Computed values

Calculations on NbTaV3 [Cm] (at p = 9 GPa) with PBEsol yield a mean density of states in a window of roughly ±0.2 eV centred on EF of 1.460 states/eV per atom.

Calculations on Al2Ti5 [C2/m] with LDA yield a mean density of states in a window of roughly ±0.2 eV centred on EF of 1.023 states/eV per atom.

Calculations on InPt2Zr [Fm-3m] with r2SCAN yield a mean density of states in a window of roughly ±0.2 eV centred on EF of 0.547 states/eV per atom and an average electron speed at the Fermi level of 6.356 10⁵ m/s.

Calculations on NiPt [R-3m] with TM yield a mean density of states in a window of roughly ±0.2 eV centred on EF of 0.944 states/eV per atom, an average electron speed at the Fermi level of 4.285 10⁵ m/s, a spin polarization around the Fermi energy of -57.34 % and a max. atomic spin moment ms of 0.834 μB. In the lab, Ni0.5Pt0.5 (alloy, Fm-3m) shows an ordered moment of 0.28 μB (for Ni, magnetic diffuse neutron scattering).

With PBEsol, we obtain for InMn [P4/mmm] a mean density of states in a window of roughly ±0.2 eV centred on EF of 0.642 states/eV per atom, an average electron speed at the Fermi level of 4.237 10⁵ m/s, a spin polarization around the Fermi energy of -23.87 % and a max. atomic spin moment ms of 2.887 μB.

With HISS, we obtain for Sc2Si [P-3m1] a mean density of states in a window of roughly ±0.2 eV centred on EF of 0.531 states/eV per atom and an average electron speed at the Fermi level of 2.671 10⁵ m/s.

Calculations on V2AlC MAX phase [P63/mmc] (-2% uniaxial strain along [11-20]) with LDA yield a mean density of states in a window of roughly ±0.2 eV centred on EF of 0.536 states/eV per atom, a strain energy of 5.141 meV atom⁻¹ and a σ (uniaxial, tension positive) of -6.965 GPa.

With PBEsol, we obtain for ThCr2Si2-type As2Rh2Sr (under uniaxial strain of +3.6% in the [001] direction, other dimensions fixed) a mean density of states in a window of roughly ±0.2 eV centred on EF of 0.599 states/eV per atom, a strain energy of 6.567 meV atom⁻¹ and a σ (uniaxial, tension positive) of 2.949 GPa.

Calculations on Co3Ir5 [P4/mmm] with r2SCAN+rVV10 yield a mean density of states in a window of roughly ±0.2 eV centred on EF of 1.082 states/eV per atom, a spin polarization around the Fermi energy of -6.26 % and a max. atomic spin moment ms of 1.869 μB.

With r2SCAN, we obtain for S2Sc3Se2 [C2/m] ((001) in-plane biaxial strain of +1%) a mean density of states in a window of roughly ±0.2 eV centred on EF of 0.301 states/eV per atom, a strain energy of 2.051 meV atom⁻¹ and a ⟨σ∥⟩ (tension positive) of 1.491 GPa.

With r2SCAN, we obtain for Fe5Ni [P4/mmm] (remark: not the ground state) a mean density of states in a window of roughly ±0.2 eV centred on EF of 0.682 states/eV per atom, a spin polarization around the Fermi energy of -61.26 % and a max. atomic spin moment ms of 2.882 μB.

With r2SCAN+SOC, we obtain for In2N [P6_3mc] a mean density of states in a window of roughly ±0.2 eV centred on EF of 0.210 states/eV per atom.

Calculations on AuTi3 [P4/mmm] ((001) in-plane biaxial strain of +1%) with PBEsol yield a mean density of states in a window of roughly ±0.2 eV centred on EF of 0.979 states/eV per atom, an average electron speed at the Fermi level of 2.137 10⁵ m/s, a strain energy of 0.462 meV atom⁻¹ and a ⟨σ∥⟩ (tension positive) of 0.507 GPa.

With PBEsol, we obtain for MoPt2W [P4/mmm] (constrained to the WMoRh2 lattice) a mean density of states in a window of roughly ±0.2 eV centred on EF of 0.971 states/eV per atom.

With HSE06, we obtain for Nb3Pd2 [I4/mmm] (+3% biaxial strain in the (001) plane) a mean density of states in a window of roughly ±0.2 eV centred on EF of 0.745 states/eV per atom, a strain energy of 30.16 meV atom⁻¹ and a ⟨σ∥⟩ (tension positive) of 9.416 GPa.

Calculations on YZn2Zr [P4/mmm] with PBEsol+SOC yield a mean density of states in a window of roughly ±0.2 eV centred on EF of 0.862 states/eV per atom and an average electron speed at the Fermi level of 2.359 10⁵ m/s.

With r2SCAN, we obtain for LiNaSbTl [R3m] a mean density of states in a window of roughly ±0.2 eV centred on EF of 0.080 states/eV per atom.

With WC, we obtain for B2 CoGa [Pm-3m] (-1% uniaxial strain along [001]) (remark: doubtful: the average over energy may be far from the value at the Fermi level itself, and can even change the other way) a mean density of states in a window of roughly ±0.2 eV centred on EF of 0.692 states/eV per atom and an average electron speed at the Fermi level of 2.687 10⁵ m/s.

With AM05, we obtain for Cu3MoTi4 [P4/mmm] a mean density of states in a window of roughly ±0.2 eV centred on EF of 1.401 states/eV per atom, a spin polarization around the Fermi energy of -0.34 % and a max. atomic spin moment ms of 0.107 μB.

Calculations on TiNiCo4 [F-43m] with r2SCAN+rVV10 (remark: doubtful) yield a mean density of states in a window of roughly ±0.2 eV centred on EF of 1.112 states/eV per atom, a spin polarization around the Fermi energy of -63.42 % and a max. atomic spin moment ms of 1.787 μB.

With PBEsol, we obtain for MoB [I41/amd] (+0.8% biaxial strain in the (100) plane) a mean density of states in a window of roughly ±0.2 eV centred on EF of 0.338 states/eV per atom, a strain energy of 2.577 meV atom⁻¹ and a ⟨σ∥⟩ (tension positive) of 5.018 GPa.

Calculations on Zr2InN [R3m] with HSEsol yield a mean density of states in a window of roughly ±0.2 eV centred on EF of 0.338 states/eV per atom and an average electron speed at the Fermi level of 5.094 10⁵ m/s.

Calculations on BaBi2InLi [I-4m2] with r2SCAN+D3(BJ) yield a mean density of states in a window of roughly ±0.2 eV centred on EF of 0.036 states/eV per atom.

Calculations on CaMgZn2Al [I-4m2] (+1.5% biaxial strain in the (001) plane, other dimensions held) with r2SCAN+D3(BJ)-ATM yield a mean density of states in a window of roughly ±0.2 eV centred on EF of 0.461 states/eV per atom, a strain energy of 3.473 meV atom⁻¹ and a ⟨σ∥⟩ (tension positive) of 1.742 GPa.